DFT results

Formula & Symmetry & System & Method & Result & measured \\
\hline
tetragonal Ag$_2$Cs$_2$F$_9$ & I$\bar{4}$2m & - & r²SCAN & formation energy -1.73 eV/atom & - \\
tetragonal sodium tetrathioantimonate & I$\bar{4}$2m & ion: Na, by: vacancy, directions: 1 & r2SCAN (on a learned potential's structures, which DFT didn't relax again where its forces were small, with any size correction from that potential's own relaxations) & migration barrier for Na by vacancies 0.10 eV & - \\
PbO & Pmn21 & - & rev-vdW-DF2 & density 9.60 g/cm³; energy above competing phases 25 meV/atom & PbO (phase not stated): density = 9.53 g/cm³ (specific gravity; yellow lead oxide, sold as litharge) \\
tetragonal SnMn$_4$Te$_2$ & I4/mmm & - & r2SCAN+rVV10 & calculated least direct gap 0.73 eV & - \\
hexagonal Ir$_3$ZrB$_2$ & P6/mmm & - & GGA-PBE & volume 13.1 Å³/atom & - \\
orthorhombic strontium scandate & Cmcm & - & r²SCAN & formation energy -3.62 eV/atom & - \\
orthorhombic CoReW$_2$ & Cmcm & - & r²SCAN & shear modulus 86 GPa; Young's modulus 232 GPa & - \\
orthorhombic KAs & P2$_1$2$_1$2$_1$ & - & GGA-PBE & density 2.90 g/cm³; energy above competing phases -23 meV/atom; cohesive energy 2.38 eV/atom & - \\
tetragonal YLiSe$_2$ & I4$_1$/amd & - & r²SCAN & formation energy -1.95 eV/atom & - \\
monoclinic Ta$_2$HfO$_7$ & C2/c & - & GGA-PBE & density 8.62 g/cm³; cohesive energy 7.47 eV/atom & - \\
monoclinic Cu$_3$SeS$_5$ & P2/m & - & r2SCAN+rVV10 & calculated band gap 0.00 eV & - \\
Mn2Co2B & Ibam & - & r²SCAN & magnetic moment 0.00 μB/atom & - \\
monoclinic NiKO$_2$ & C2/c & - & r²SCAN & magnetic moment 0.25 μB/atom & - \\
monoclinic FeCo$_3$NiSe$_5$ & C2 & - & r²SCAN & formation energy -0.28 eV/atom & - \\
triclinic FeHfB$_2$O$_6$ & P$\bar{1}$ & - & r2SCAN+U & density 5.81 g/cm³ & - \\
orthorhombic VTaO$_4$ & Cmmm & - & GGA-PBE & calculated band gap 0.00 eV & - \\
cubic GaTiCo$_2$ & Fm$\bar{3}$m & - & r²SCAN & formation energy -0.51 eV/atom & formation enthalpy = -217 kJ/mol (give or take 0.027, at 298 K, by direct synthesis calorimetry) \\
hexagonal Os$_2$WScB$_2$ & P$\bar{6}$2m & - & r²SCAN & shear modulus 196.3 GPa; Young's modulus 484 GPa & - \\
H3B7O9 & R3 & - & GGA-PBE & magnetic moment 0.00 μB/atom & - \\
triclinic WLiO$_2$ & P$\bar{1}$ & - & r²SCAN & formation energy -1.96 eV/atom & - \\
cubic InPF$_6$ & Fm$\bar{3}$m & - & GGA-PBE & density 2.39 g/cm³; energy above competing phases 5 meV/atom; cohesive energy 4.02 eV/atom & - \\
triclinic VCoLa$_2$O$_6$ & P$\bar{1}$ & - & r2SCAN+U & volume 12.1 Å³/atom & - \\
hexagonal Be$_3$LiNaO$_4$ & P$\bar{6}$m2 & - & r2SCAN+rVV10 & magnetic moment 0.00 μB/atom & - \\
orthorhombic MnCrK$_2$P$_2$ & Pccm & - & r²SCAN & volume 22.7 Å³/atom & - \\
LiPbLuO4 & Cc & - & r²SCAN & formation energy -2.21 eV/atom & - \\
FeGaAl & Fdd2 & - & r²SCAN & volume 13.2 Å³/atom & - \\
Mg(OH)2·H2O & P1 & - & rev-vdW-DF2 & density 2.00 g/cm³; energy above competing phases 37 meV/atom & - \\
Rb2ScBr3Cl2 & P21 & no spin & GGA-PBE & density 2.78 g/cm³; cohesive energy 3.47 eV/atom & - \\
orthorhombic caesium tetrachlorocuprate & Pnma & - & r²SCAN & volume 33.1 Å³/atom & volume = 32.86 Å³/atom (diffraction) \\
tetragonal magnesium carbodiimide & I$\bar{4}$2d & - & r²SCAN & density 1.94 g/cm³; cohesive energy 5.39 eV/atom & - \\
K3RuO4 & P-1 & - & r²SCAN & density 3.43 g/cm³; cohesive energy 3.98 eV/atom & - \\
SrHgO2 & P63/mmc & - & GGA-PBE & formation energy -1.71 eV/atom & - \\